First-principles data

Task: estimate the PET-MAD-S 1.6 (machine-learned potential) result for polar orthorhombic HfO2 (space group No. 29) (under uniaxial strain of -1.6% in the [010] direction).
Answer: energy relative to the unstrained cell 3.083 meV/atom and uniaxial stress, positive in tension -5.436 GPa

Task: estimate the GGA-PBE result for bcc Bi (external pressure of 0.5 GPa).
Answer: lattice constant a 3.967 Å, density 11.12 g/cm³, mean distance to the nearest neighbour 3.436 Å and mean distance from the Bi site to its 8 nearest neighbours 3.436 Å
In experiments on Bi (R-3m) at ambient pressure, the density is 9747 kg/m³ (293 K).

Q: What does GGA-PBEsol give for ScGaInAlO6 (space group No. 8) (under uniaxial strain of -0.8% in the [010] direction)?
A: The longest distance from Ga to its first shell of neighbours is 1.855 Å and the mean transverse strain is 0.247 %.

Task: estimate the PBE+D3(BJ) result for MoReS4 (space group Pmma) (-1.5% uniaxial strain along [010]).
Answer: density of states within about 0.4 eV of the Fermi level 0.389 states/eV per atom, energy relative to the unstrained cell 1.993 meV/atom and uniaxial stress, positive in tension -2.574 GPa

Task: estimate the PET-OMat-S (machine-learned potential) result for PdAs2O6 (space group No. 162) (cell parameters taken from NiAs2O6).
Answer: elastic constant C44 65.74 GPa, Poisson's ratio (Hill average) 0.331, longitudinal speed of sound in a polycrystal 7.000 km/s, transverse speed of sound in a polycrystal 3.522 km/s and elastic Debye temperature 541.8 K

Q: What does MACE-MPA-0 (machine-learned potential) give for In2GaNAs2 (space group No. 156)?
A: The shear modulus (Hill average) is 26.43 GPa, the Young's modulus (Hill average) is 69.85 GPa, the elastic constant C11 is 108.5 GPa, the elastic constant C12 is 44.13 GPa, the elastic constant C13 is 38.96 GPa and the elastic constant C33 is 126.1 GPa.

Task: estimate the GGA-PBEsol result for In4PbI6 (space group Pbam).
Answer: density 5.898 g/cm³, mean distance to the nearest neighbour 3.253 Å, lattice constant a 9.675 Å, lattice constant b 18.08 Å, lattice constant c 4.596 Å and mean distance from the In site to its 9 nearest neighbours 3.526 Å

Q: What does GGA-PBE give for La3Ni13C2 (space group P6/mmm)?
A: The largest spin moment on one atom is 0.000 μB.

Task: estimate the rev-vdW-DF2 result for Ge2VSbTe5 (space group No. 156) (biaxial ε_∥ = -1.5%, (0001) plane).
Answer: strain normal to the (0001) plane 1.357 %

Task: estimate the HSEsol result for TiSi2O6 (space group C2) (+1.6% biaxial strain in the (001) plane).
Answer: calculated band gap 6.00 eV

Task: estimate the GGA-PBE result for PdPtSi (space group P-62m).
Answer: volume 14.8 Å³ per atom

Q: What does GGA-PBE give for CoNi2Fe (space group P4/mmm)?
A: The lattice constant a is 3.507 Å, the lattice constant c is 3.608 Å, the density is 8.686 g/cm³ and the mean distance to the nearest neighbour is 2.480 Å.

Q: What does GGA-PBE give for a two-dimensional (2D) nanosheet of magnesium tin oxide MgSn2O3?
A: The formation energy is -1.56 eV per atom.

Q: What does PET-MAD-S 1.6 (machine-learned potential) give for SiC (space group P63/mmc) (remark: doubtful: it includes the strain energy of another functional's geometry)?
A: The formation energy is 0.20 eV per atom.
As measured, SiC (3C, F-43m) has a formation enthalpy of -62.7 kJ/mol, or -0.325 eV/atom (298 K).

Task: estimate the PET-OMat-S (machine-learned potential) result for Ru3Co2Ni intermetallic (space group No. 65).
Answer: volume 12.3 Å³ per atom

Q: What does GGA-PBE give for LuIn2Bi2As (space group P-6m2) (at 1 GPa)?
A: The density of states within about 0.2 eV of the Fermi level is 0.057 states/eV per atom.

Q: What does rSCAN give for Ba2Ti2Fe2As4O (space group No. 139) (biaxial ε_∥ = +2.4%, (001) plane) (remark: doubtful)?
A: The density of states within about 0.4 eV of the Fermi level is 0.636 states/eV per atom.

Task: estimate the GGA-PBEsol result for Co2NiCu2 intermetallic (space group No. 160) (biaxial ε_∥ = -1.5%, (0001) plane).
Answer: volume 10.5 Å³ per atom

Q: What does r2SCAN+rVV10 give for CoPt intermetallic (space group No. 221)?
A: The volume is 13.7 Å³ per atom.
When CoPt (P4/mmm) is measured, the volume is 13.34 Å³/atom (diffraction).

Q: What does HSE give for a two-dimensional (2D) nanosheet of Au2Se2Te (remark: doubtful: this k-mesh is coarse for a metal)?
A: The work function is 5.04 eV.

Task: estimate the GGA-PBEsol result for the potassium tungsten oxide K3W4O12 (space group No. 229) (external pressure of 16 GPa).
Answer: lattice constant a 7.615 Å, density 7.856 g/cm³, mean distance to the nearest neighbour 2.027 Å, shortest distance from O to its first shell of neighbours 1.904 Å, longest distance from O to its first shell of neighbours 1.904 Å and change in volume -5.952 %

Q: What does HSE06@PBE give for SnWO5 (space group Pm) (+1.5% biaxial strain in the (001) plane, other dimensions held)?
A: The calculated smallest direct gap is 2.720 eV.

Task: estimate the r²SCAN result for YHg (space group Pm-3m) (-2% biaxial strain in the (001) plane) (remark: without LO-TO splitting).
Answer: highest zone-center phonon frequency 104 cm⁻¹

Task: estimate the GGA-PBEsol result for the titanium silicide TiSi (space group No. 65).
Answer: lattice constant a 3.608 Å, lattice constant b 4.132 Å, lattice constant c 3.789 Å, density 4.466 g/cm³ and mean distance to the nearest neighbour 2.616 Å
In the lab, TiSi (orthorhombic, Pnma) shows a density of 4.24 g/cm³.